Formula; Space group; System; Theory; Remark; Result; experimental value
(110) LaPdSi surface; I41md; 12.0 Å slab; MS-PBEl; -; WF 3.39 eV; -
YCuO3; Pbcm; N substituting for O (next to 2 Cu), 1 out of 24; DFT (r2SCAN); -; substitution energy E_sub 4.16 eV; -
TaAlN2; P3m1; -; DFT (PBEsol); -; E_form -0.96 eV/atom; -
(110) Rh5Zn4Si surface; P4/mmm; 8.3 Å slab; rev-vdW-DF2; -; average DOS within approximately ±0.2 eV of the Fermi level 0.623 states/eV per atom; -
NiAs-type TiSe; P63/mmc; Bi substituting for Ti, 1 in 18; mBEEF; -; average DOS within approximately ±0.4 eV of the Fermi level 0.718 states/eV per atom; -
molybdenum dichloride dioxide; Cc; 2D form, 2-layer; DFT (LDA); -; ionization energy 7.84 eV; -
manganese tungstate; P-1; neutral Mn antisite on the W site, periodic cell with 36 atoms; DFT (r2SCAN); -; "average DOS within approximately ±0.4 eV of the Fermi level 0.100 states/eV per atom; spin polarization near the Fermi level -18.91 %; net spin magnetic moment per cell 3.018 μB; largest local magnetic moment (spin contribution) 4.357 μB"; -
MgZrSb; P4/nmm; -; DFT (PBEsol); -; bulk modulus 75 GPa; -
Y3TaO7; P-1; P substituting for O (site 1 of 7), 1 out of 28; r²SCAN+D3(BJ)-ATM; doubtful: it includes the strain energy of another functional's geometry; substitution energy E_sub 6.73 eV; -
WMo3S4Te4; P-6m2; Se substituting for S (next to 3 Mo), 1 out of 16; DFT (LDA); -; computed HOMO-LUMO gap 0.000 eV; -
tetradymite-type Sb2SeTe2; R-3m; -; rVV10; -; computed HOMO-LUMO gap 0.132 eV; -
L21 PrAu2In; -; -; DFT (r2SCAN); -; V/N 22.5 Å³/atom; volume 21.95 Å³/atom (diffraction)
LaMo6Se8; R-3; Br substituting for Se (4-fold site), 1 in 16; r²SCAN+SOC; doubtful: it includes the strain energy of another functional's geometry; substitution energy E_sub 0.15 eV; -
SnGeSi10; P3m1; As substituting for Si (site 9 of 10), 1 out of 40; DFT (r2SCAN); -; substitution energy E_sub 0.53 eV; -
Mg5Zn3O8; I4/mmm; -; r²SCAN+D3(BJ)-ATM; -; "computed width of the largest electronic gap close to EF 2.825 eV; computed HOMO-LUMO gap 2.825 eV"; -
(10-11) corundum-type vanadium sesquioxide surface; R-3c; 7.9 Å slab; SevenNet-l3i5 (machine-learned potential); -; specific surface energy 1.71 J/m^2; -